DFT results

We ran HSE06 on the (100) surface of HfZrMo (I4mm) (8.4 Å film) and found that its calculated band gap is 0.0 eV.
When the (100) surface of ZrTiAs2Te2 (Imm2) (7.2 Å thick film) is calculated with PBEsol, the calculated band gap is 0.0 eV.
We ran HSEsol on the (100) surface of Ti2NiAl (I4/mmm) (6.2 Å thick film) and found that its calculated band gap is 0.0 eV.
When the (110) surface of full-Heusler ScPd2Sn (4.6 Å thick film) is calculated with HSE06, the calculated band gap is 0.0 eV. When bulk ScPd2Sn (Fm-3m) is measured, the band gap is 0 eV (a metal, no gap).
We ran HSE06 on Sr2CuPAs (Cmc2_1) and found that its calculated band gap is 0.0 eV.
When Mg4Hf3ZrNi8 (I4/mmm) is calculated with r2SCAN, the calculated band gap is 0.0 eV.
When the (10-10) surface of Sc2TiZn6 (P6/mmm) (19.2 Å thick film) is calculated with HSE06, the calculated band gap is 0.0 eV.
When a sheet of Zr2NbTe6 (C2/m) (1 layer) is calculated with rVV10, the calculated band gap is 0.0 eV.